A sheet of WMoO6 in Pmn21 (1 layer) was studied in DFT-LDA (remark: doubtful), where its ionization potential (IP) equals 8.9 eV.

Cd2Hg2MgZnTe6 in No. 5 was studied in r²SCAN, where its ΔH_f equals -0.5 eV atom⁻¹.

Within GGA-PBE, the (0001) hexagonal lanthanum(III) oxide surface in No. 164 (film 18.6 angstroms in thickness) is found to have an E_surf of 0.6 J/m².

Within GGA-PBE, ordered W0.75Mo0.25 in No. 166 is found to have an a of 8.985 angstrom, a lattice parameter c of 2.760 angstrom, a volumetric mass density of 16.72 g/cm³, a mean nearest-neighbor separation of 2.752 angstrom and a shortest interatomic contact of 2.752 angstrom.

The (100) surface of PtNiGeSi in Pmn21 (5.3 Å film) was studied in GGA-PBEsol, where its E_surf equals 1.7 J/m².

Within HSEsol, the (100) ordered Zr0.5Ti0.5O2 surface in No. 119 (film 7.8 angstroms in thickness) is found to have an electron affinity χ of 3.4 eV.

Within GGA-PBE, high quartz (silicon dioxide) is found to have an atomic volume of 14 Å³ per atom. When it is measured, the volume is 13.23 Å³/atom (diffraction).

Within r²SCANh, a neutral Ta vacancy (site 3 of 3) in Ta3VO10 in Amm2 (28-atom cell) (remark: doubtful) is found to have a calculated largest spacing between adjacent energy levels near the Fermi level of 0.637 eV.

Within rSCAN, the (11-20) surface of In2Ga3P5 in R3m (4.0 Å film) is found to have an electron affinity χ of 3.7 eV.

ordered Hf0.25Zr0.25Ti0.5O2 in No. 1 was studied in LAK, where its calculated E_g equals 3.5 eV.

ordered Hg0.25Zn0.75S in No. 115 (with +1.2% equibiaxial strain parallel to (001) in the ordered crystal's frame) was studied in PBE+D3(BJ), where its calculated largest spacing between adjacent energy levels near the Fermi level equals 1.242 eV and its calculated occupied-unoccupied gap equals 1.242 eV.

Within rSCAN, the (10-10) surface of wurtzite AlN in P63mc (5.4 Å film) is found to have an electron affinity χ of 3.0 eV. When AlN (wurtzite, P63mc) is measured, the electron affinity is 1.9 eV (298 K).

Within r²SCAN, the (100) surface of Ni3Fe in Pmmn (6.0 Å film) is found to have a work function of 5.1 eV.

A neutral S monovacancy in β-gallium monosulfide in No. 194 ((0001)-oriented, in-plane biaxial strain of +1%, supercell size 32 atoms) was studied in PBE+D3(BJ), where its average outward breathing displacement of the defect's nearest neighbours equals -0.182 angstrom and its greatest distance moved by any host atom equals 0.184 angstrom.

Within GGA-PBE, the (10-10) wurtzite aluminium arsenide surface (film 10.5 angstroms in thickness) is found to have an electron affinity χ of 3.8 eV. Experimentally, AlAs (zincblende, F-43m) has an electron affinity of 3.51 eV (298 K).

Within revTPSS, a neutral As-on-Al antisite defect in ordered Ga0.5Al0.5P0.5As0.5 in No. 160 (calculated in a cell of 28 atoms) is found to have a calculated largest spacing between adjacent energy levels near the Fermi level of 0.890 eV and a calculated occupied-unoccupied gap of 0.329 eV.

Within GGA-PBE, the (100) ordered Ga0.8Al0.2As surface in No. 44 (film 8.1 angstroms in thickness) is found to have an ionization potential (IP) of 5.0 eV.

A neutral Si monovacancy (site 8 of 8) in GeSi2 in No. 156 (in the germanium-rich limit, using a cell of 36 atoms) was studied in GGA-PBE (remark: doubtful: it includes the strain energy of another functional's geometry), where its formation energy E_f equals 3.0 eV.

cubic perovskite sodium magnesium trifluoride was studied in SevenNet-0 (machine-learned potential), where its atomic volume equals 12 Å³ per atom. In experiments on NaMgF3 (Pnma), the volume is 11.25 Å³/atom (250 K, diffraction).

Within PBE+D3(BJ), a neutral Nb-on-Mo antisite defect (site 2 of 3) in NbMo3S7Se in No. 156 (calculated in a cell of 36 atoms) is found to have an average outward breathing displacement of the defect's nearest neighbours of 0.034 angstrom and a greatest distance moved by any host atom of 0.041 angstrom.

Within rSCAN, neutral F in an interstitial position in Ga5AlP3As3 in No. 6 (24-atom supercell, referenced to the pure elements) (remark: doubtful: it includes the strain energy of another functional's geometry) is found to have a formation energy E_f of -2.0 eV.

Within GGA-PBEsol, the (10-11) LaCu2 surface in No. 191 (film 10.5 angstroms in thickness) is found to have an E_surf of 1.0 J/m².

Within GGA-PBE, Nb on the Mo site in MoVS4 in No. 187 (substituted fraction x = 1/4) (remark: doubtful: it includes the strain energy of another functional's geometry) is found to have a substitution energy E_sub of -0.4 eV.

the (110) thortveitite-type indium digermanate surface in No. 12 (film 5.3 angstroms in thickness) was studied in GGA-PBE, where its ionization potential (IP) equals 7.4 eV.

Mg4Ir10CoNiB4 in P4/m was studied in PET-OMat-S (machine-learned potential), where its bulk elastic modulus equals 221 GPa.

Within r²SCAN, Cr on the Ni site in ilmenite nickel titanium oxide in No. 148 (substituted fraction x = 1/8) (remark: not the ground state) is found to have a substitution energy E_sub of -1.6 eV.

Within MS2, a neutral Ta vacancy in HfTaNbC3 in Imm2 (30-atom cell) is found to have a density of states within about 0.4 eV of the Fermi energy of 0.247 states/eV per atom.

Within GGA-PBEsol, P substituting for C (next to 1 Hf and 3 Si) in HfSiC2 in P3m1 (5.56% P) is found to have a calculated largest spacing between adjacent energy levels near the Fermi level of 1.033 eV and a calculated occupied-unoccupied gap of 0.000 eV.

A neutral Se-on-S antisite defect in ordered Mg0.5Cd0.5S0.5Se0.5 in No. 156 (36-atom supercell, referenced to the pure elements) was studied in GGA-PBE, where its formation energy E_f equals 0.2 eV.

The (0001) surface of C40 VSi2 in P6222 (4.2 Å film) was studied in DFT-LDA, where its work function equals 4.7 eV. In the lab, VSi2 (P6222) shows a work function of 3.2 eV (298 K).

Within r²SCAN, LaY3N4 in Pm-3m (remark: doubtful: it includes the strain energy of another functional's geometry) is found to have a ΔH_f of -1.8 eV atom⁻¹.

Within rVV10, molybdomenite (lead(II) selenite) is found to have an a of 4.535 angstrom, a cell length b of 5.611 angstrom and a lattice parameter c of 6.698 angstrom. Measurements on it find a = 4.544, b = 5.514, c = 6.634 Å (single crystal, single-crystal X-ray diffraction, on the paper's own axes).